C1 Hf2 N1 (space group Pmm2) was studied in HSE, where its N(E) within ~0.4 eV of E$_{F}$ equals 0.165 states/eV per atom. N6 Ta5 Zr3 (space group C2/m) was studied in HSE12+SOC, where its N(E) within ~0.4 eV of E$_{F}$ equals 0.295 states/eV per atom. Rh1 Sn4 (space group P3$_{1}$21) was studied in r2SCAN-L, where its N(E) within ~0.4 eV of E$_{F}$ equals 0.310 states/eV per atom. Within rev-vdW-DF2, Nb1 Pt1 Se8 Sn2 (space group P2/m) (cell parameters taken from NbSn$_{2}$PtS$_{8}$) is found to have a N(E) within ~0.4 eV of E$_{F}$ of 0.393 states/eV per atom. Within optB88-vdW, Co6 Ge6 Ti1 (space group P6/mmm) is found to have a N(E) within ~0.4 eV of E$_{F}$ of 0.762 states/eV per atom. Cr2 O8 Sr3 (space group R-3m) was studied in GGA-PBEsol (remark: doubtful: the average over energy may be far from the value at the Fermi level itself, and can even change the other way), where its N(E) within ~0.4 eV of E$_{F}$ equals 0.382 states/eV per atom. Experiment gives Mn2Ga5 (P4/mbm) an ordered moment of 1.777 μB (for Mn, neutron diffraction). Mn2Ga5 (space group P4/mbm) was studied in GGA-PBEsol, where its N(E) within ~0.4 eV of E$_{F}$ equals 0.452 states/eV per atom, its spin polarization around the Fermi energy equals -20.85 % and its maximum site-projected spin moment equals 2.153 μ_B. TaMoO5 (space group P4/nmm) was studied in r²SCAN, where its N(E) within ~0.4 eV of E$_{F}$ equals 0.373 states/eV per atom. Bi6 O12 Os1 (space group R-3) was studied in GGA-PBEsol, where its N(E) within ~0.4 eV of E$_{F}$ equals 0.317 states/eV per atom. TiV3Si2C6 (space group P3m1) (on the lattice of TiMo3Si2C6) was studied in BEEF-vdW (remark: doubtful: the average over energy may be far from the value at the Fermi level itself, and can even change the other way), where its N(E) within ~0.4 eV of E$_{F}$ equals 0.501 states/eV per atom. Within r²SCAN, Cr6 Fe1 Pd5 (space group Immm) is found to have a N(E) within ~0.4 eV of E$_{F}$ of 1.176 states/eV per atom, a spin polarization around the Fermi energy of 21.02 % and a maximum site-projected spin moment of 2.986 μ_B. Hf4CN2 (space group P1) (P1 order with 75% unlike pairs) was studied in optPBE-vdW, where its N(E) within ~0.4 eV of E$_{F}$ equals 0.297 states/eV per atom. Within TASK, Hf3 O1 (space group R32) is found to have a N(E) within ~0.4 eV of E$_{F}$ of 0.378 states/eV per atom. HfZrTa4Mo2C6 (space group Pm) (+0.75% biaxial strain in the (010) plane) was studied in r²SCAN, where its N(E) within ~0.4 eV of E$_{F}$ equals 0.264 states/eV per atom, its energy relative to the unstrained structure equals 2.491 meV atom⁻¹ and its mean in-plane stress σ$_{∥}$ (positive = tensile) equals 4.239 GPa. weberite-type Ag$_{2}$Te$_{2}$O$_{7}$ (under biaxial strain of +1.5% in the (001) plane) was studied in MS-PBEl (remark: doubtful: the average over energy may be far from the value at the Fermi level itself, and can even change the other way), where its N(E) within ~0.4 eV of E$_{F}$ equals 0.303 states/eV per atom. Within GGA-PBEsol, ordered Ir$_{3}$Sn$_{0.5}$Ge$_{0.5}$ (space group P4$_{2}$/mcm) is found to have a N(E) within ~0.4 eV of E$_{F}$ of 0.686 states/eV per atom and a relative energy E$_{rel}$ (reference: I-42m ordering) of 14.49 meV atom⁻¹.